{"formula": "ZrSnO₄", "sg": "Pnc2, No. 30", "xc": "r²SCAN", "remark": "without LO-TO splitting", "maximum zone-center phonon frequency (no LO-TO splitting) [cm-1]": 758}
{"formula": "jadeite (NaAlSi2O6)", "sg": "C2/c", "xc": "r²SCAN", "remark": "without LO-TO splitting", "maximum zone-center phonon frequency (no LO-TO splitting) [cm-1]": 1084}
{"formula": "RbBe₂(BO₃)F₂ (RBBF)", "sg": "R32, No. 155", "xc": "r²SCAN", "remark": "without LO-TO splitting", "maximum zone-center phonon frequency (no LO-TO splitting) [cm-1]": 1305}
{"formula": "NaLi5As2", "sg": "R-3m", "xc": "r²SCAN", "remark": "without LO-TO splitting", "maximum zone-center phonon frequency (no LO-TO splitting) [cm-1]": 445}
{"formula": "Cs₂LuF₅", "sg": "Amm2, No. 38", "xc": "r²SCAN", "remark": "without LO-TO splitting", "maximum zone-center phonon frequency (no LO-TO splitting) [cm-1]": 439}
{"formula": "BaMg₃S₄", "sg": "Pm, No. 6", "xc": "r²SCAN", "remark": "without LO-TO splitting", "maximum zone-center phonon frequency (no LO-TO splitting) [cm-1]": 396}
{"formula": "CsZnPO4", "sg": "Pna21", "xc": "HSE06", "remark": "without LO-TO splitting", "maximum zone-center phonon frequency (no LO-TO splitting) [cm-1]": 1152}
{"formula": "MgIn2Se4", "sg": "I-4", "xc": "r2SCAN+rVV10", "remark": "without LO-TO splitting", "maximum zone-center phonon frequency (no LO-TO splitting) [cm-1]": 295}
{"formula": "Sn2O3", "sg": "Pmn21", "xc": "LDA", "remark": "without LO-TO splitting", "maximum zone-center phonon frequency (no LO-TO splitting) [cm-1]": 733}
{"formula": "ordered Na₀.₅Li₀.₅CuO₂", "sg": "P1̄, No. 2", "xc": "PBEsol", "remark": "without LO-TO splitting", "maximum zone-center phonon frequency (no LO-TO splitting) [cm-1]": 654}
{"formula": "elpasolite-type Cs₂AgInF₆", "xc": "r²SCAN", "remark": "without LO-TO splitting", "maximum zone-center phonon frequency (no LO-TO splitting) [cm-1]": 492}
{"formula": "BaLaBiSeS₃", "sg": "Pnma, No. 62", "xc": "r²SCAN", "remark": "without LO-TO splitting", "maximum zone-center phonon frequency (no LO-TO splitting) [cm-1]": 287}
{"formula": "TlAlF₄ (thallium tetrafluoroaluminate)", "sg": "Cmcm, No. 63", "xc": "HSE06", "remark": "without LO-TO splitting", "maximum zone-center phonon frequency (no LO-TO splitting) [cm-1]": 639}
{"formula": "Na₃PO₄ (trisodium phosphate)", "sg": "P2₁/m, No. 11", "xc": "r²SCAN", "remark": "without LO-TO splitting", "maximum zone-center phonon frequency (no LO-TO splitting) [cm-1]": 1072}
{"formula": "CaSn₂N₂", "sg": "P3̄m1, No. 164", "xc": "r2SCAN+rVV10", "remark": "without LO-TO splitting", "maximum zone-center phonon frequency (no LO-TO splitting) [cm-1]": 560}
{"formula": "CsYO2", "sg": "P63/mmc", "xc": "r²SCAN", "remark": "without LO-TO splitting", "maximum zone-center phonon frequency (no LO-TO splitting) [cm-1]": 499}
{"formula": "Sr2ScTaO6", "sg": "P21/c", "xc": "PBEsol", "remark": "without LO-TO splitting", "maximum zone-center phonon frequency (no LO-TO splitting) [cm-1]": 816}
{"formula": "LiAcSbH", "sg": "P3m1, No. 156", "xc": "r²SCAN", "remark": "without LO-TO splitting", "maximum zone-center phonon frequency (no LO-TO splitting) [cm-1]": 740}
{"formula": "PbF₂ (lead fluoride)", "sg": "P3̄m1, No. 164", "xc": "r2SCAN+rVV10", "remark": "without LO-TO splitting", "maximum zone-center phonon frequency (no LO-TO splitting) [cm-1]": 277, "experiment": "PbF2 (Fm-3m): highest zone-centre phonon 257 cm⁻¹ (300 K, Raman scattering)"}
{"formula": "NdPaO₄", "sg": "P4/mmm, No. 123", "xc": "r²SCAN", "remark": "without LO-TO splitting", "maximum zone-center phonon frequency (no LO-TO splitting) [cm-1]": 621}
{"formula": "Tl₃SbS₃", "sg": "R3m, No. 160", "xc": "r2SCAN+rVV10", "remark": "without LO-TO splitting", "maximum zone-center phonon frequency (no LO-TO splitting) [cm-1]": 306, "experiment": "highest zone-centre phonon 326 cm⁻¹ (powder, 77 K, infrared absorption)"}
{"formula": "Cs2TlVO4", "sg": "Imm2", "xc": "r²SCAN", "remark": "without LO-TO splitting", "maximum zone-center phonon frequency (no LO-TO splitting) [cm-1]": 841}
{"formula": "Mg₃WO₆", "sg": "R3, No. 146", "xc": "r²SCAN", "remark": "without LO-TO splitting", "maximum zone-center phonon frequency (no LO-TO splitting) [cm-1]": 821}
{"formula": "Rb₂PbF₆ (rubidium hexafluoroplumbate)", "sg": "P3̄m1, No. 164", "xc": "r²SCAN", "remark": "without LO-TO splitting", "maximum zone-center phonon frequency (no LO-TO splitting) [cm-1]": 510}
{"formula": "Rb₂AgVSe₄", "sg": "Fddd, No. 70", "xc": "r2SCAN+rVV10", "remark": "without LO-TO splitting", "maximum zone-center phonon frequency (no LO-TO splitting) [cm-1]": 370}
{"formula": "NaPbP", "sg": "R3m, No. 160", "xc": "r²SCAN", "remark": "without LO-TO splitting", "maximum zone-center phonon frequency (no LO-TO splitting) [cm-1]": 279}
{"formula": "Pb₂ThGe₂O₈", "sg": "R3̄m, No. 166", "xc": "r2SCAN+rVV10", "remark": "without LO-TO splitting", "maximum zone-center phonon frequency (no LO-TO splitting) [cm-1]": 842}
{"formula": "RbMgAlF₆", "sg": "Imma, No. 74", "xc": "r2SCAN+rVV10", "remark": "without LO-TO splitting", "maximum zone-center phonon frequency (no LO-TO splitting) [cm-1]": 658}
{"formula": "Li₂ZrTe₃", "sg": "C2/m, No. 12", "xc": "r²SCAN", "remark": "without LO-TO splitting", "maximum zone-center phonon frequency (no LO-TO splitting) [cm-1]": 251}
{"formula": "MgVO(PO₄)F₂", "sg": "Aea2, No. 41", "xc": "r²SCAN", "remark": "without LO-TO splitting", "maximum zone-center phonon frequency (no LO-TO splitting) [cm-1]": 1146}
{"formula": "ZnBe(SeCN)₄", "sg": "I4̄, No. 82", "xc": "r²SCAN", "remark": "without LO-TO splitting", "maximum zone-center phonon frequency (no LO-TO splitting) [cm-1]": 2234}
{"formula": "beta-potassium bismuth sulfide", "xc": "r2SCAN+rVV10", "remark": "without LO-TO splitting", "maximum zone-center phonon frequency (no LO-TO splitting) [cm-1]": 258}